Calculated properties

r2SCAN+rVV10 run on B1 HRb finished: bulk modulus = 13 GPa [expt.: bulk modulus = 10 GPa (powder, high-pressure X-ray diffraction)]
r2SCAN meta-GGA run on MgS4Zn3 (No. 121) finished: mean electron effective mass = 0.23 electron masses
r2SCAN meta-GGA run on Mo5Ta3 (No. 229) (remark: metallic, and in good metals electrons carry most of the heat) finished: electronic thermal conductivity by Wiedemann Franz at 300 K = 160 W/(m K), bulk over shear modulus = 2.49, longitudinal sound speed = 5.46 km/s, transverse sound speed = 2.79 km/s, mean sound speed = 3.13 km/s, Debye temperature = 367 K, minimum lattice thermal conductivity = 0.95 W/(m K)
r2SCAN meta-GGA run on CaNi9Zn2 (P4/mbm) finished: plasma frequency = 4.01 eV, rms Fermi velocity = 3.55 ×10⁵ m/s, resistivity times mean free path = 15.0 ×10⁻¹⁶ Ω m², lowest plasma frequency = 3.42 eV, highest plasma frequency = 4.97 eV, resistivity times mean free path along best axis = 8.88 ×10⁻¹⁶ Ω m²